First-principles data

According to PBEsol, MnFeCoNi [No. 119] (under 12 GPa pressure) has a mean atomic volume of 9.9 Å³/atom.
According to SevenNet-l3i5 (machine-learned potential), Bi₆TeO₁₂ [No. 148] has a lowest optical phonon frequency at Γ (imaginary shown as negative) of 64.44 cm^-1.
According to PBEsol, PtBi [P63/mmc] (on the lattice of PtSb) has a stiffness matrix element C33 of 287.1 GPa, a stiffness matrix element C44 of 58.58 GPa, a VRH Poisson's ratio of 0.411, an isotropic aggregate V_P of 3.827 km/s, a polycrystalline shear wave velocity of 1.486 km/s and a Debye characteristic temperature from elastic data of 183.0 K. When PtBi (P63/mmc) is measured, the Debye temperature is 158 K (from the low-temperature heat capacity, on a single crystal).
According to r2SCAN+D3(BJ), MoWZr₂S₈ [No. 156] has a mean atomic volume of 20.1 Å³/atom.
At the MACE-MPA-0 (machine-learned potential) level, KNdO2 [R-3m] (+1.5% biaxial strain in the (10-10) plane, other dimensions held) shows a strain energy of 4.037 meV atom⁻¹ and a mean biaxial stress (tension positive) of 2.267 GPa.
At the rev-vdW-DF2 level, CuSiS₂Se [No. 12] (+1.2% isotropic strain within the (001) plane) shows a mean atomic volume of 20.9 Å³/atom.
At the PBEsol level, Mn₃B₄ [No. 71] (under 16 GPa pressure) shows a magnetic moment of 0.57 μB/atom.
At the SevenNet-0 (machine-learned potential) level, Hf₂O₃ [No. 12] shows a bulk modulus B_0 of 129 GPa.
At the SevenNet-l3i5 (machine-learned potential) level, MgLa2MoO6 [R-3] shows a mean atomic volume of 13.0 Å³/atom.
At the r2SCAN level, YGeTaO₆ [No. 163] (at the lattice parameters of YTiTaO₆) shows a bulk modulus B_0 of 154 GPa.
According to PBEsol, Sr₂IrPtGa₄ [No. 38] has an electronic DOS in a window of about ±0.2 eV centered on the Fermi energy of 0.449 states/eV per atom.
According to HSE06, PtTiGeSi [No. 99] has an electronic DOS in a window of about ±0.2 eV centered on the Fermi energy of 0.540 states/eV per atom, an avg. Fermi velocity v_F of 5.068 10⁵ m/s, an isotropic shear modulus μ (Hill approximation) of 55.70 GPa, a polycrystalline Young's modulus (Hill) of 149.3 GPa, a stiffness matrix element C11 of 173.3 GPa and a stiffness matrix element C12 of 139.3 GPa.
At the HSE06 level, ScGe2BiTe5 [P3m1] (remark: doubtful: it includes the strain energy of another functional's geometry) shows a ΔE_f of -0.47 eV/atom.
According to r2SCAN+SOC, CuAuLi₈ [No. 88] has an electronic DOS in a window of about ±0.4 eV centered on the Fermi energy of 0.338 states/eV per atom.
At the HSE06 level, Hg₂Cd₄S₃Se₃ [No. 156] (under 3 GPa pressure) shows a mean atomic volume of 26.1 Å³/atom.
At the LAK level, GaAs [No. 63] shows an electronic DOS in a window of about ±0.4 eV centered on the Fermi energy of 0.310 states/eV per atom.
At the r2SCAN level, NaP₃O₈ [No. 12] shows an electron effective mass of 0.71 m_0.
According to r2SCAN+rVV10, Pt₃GeS₄ [No. 25] has an electronic DOS in a window of about ±0.2 eV centered on the Fermi energy of 0.475 states/eV per atom.
According to rev-vdW-DF2, Cs₂NaNF₆ [No. 225] (under 9 GPa pressure) has a mean atomic volume of 13.8 Å³/atom.
According to r2SCAN, CdInAsS [No. 160] has a lowest optical phonon frequency at Γ (imaginary shown as negative) of 43.29 cm^-1.
According to PBEsol, NaZnSb [No. 129] (+1.5% isotropic strain within the (001) plane) has a mean atomic volume of 24.3 Å³/atom. In the lab, unstrained NaZnSb (P4/nmm) shows a volume of 24.61 Å³/atom (diffraction).
At the PBEsol level, Cu3AgO4 [Cmmm] shows a mean atomic volume of 11.5 Å³/atom.
According to MACE-MPA-0 (machine-learned potential), Ta₃V₂Mo₄ [No. 164] has a mean atomic volume of 16.1 Å³/atom.
At the MACE-MPA-0 (machine-learned potential) level, Fe₂PtAu₃Ir₂ [No. 47] (+1.6% isotropic strain within the (010) plane) shows a mean atomic volume of 15.6 Å³/atom.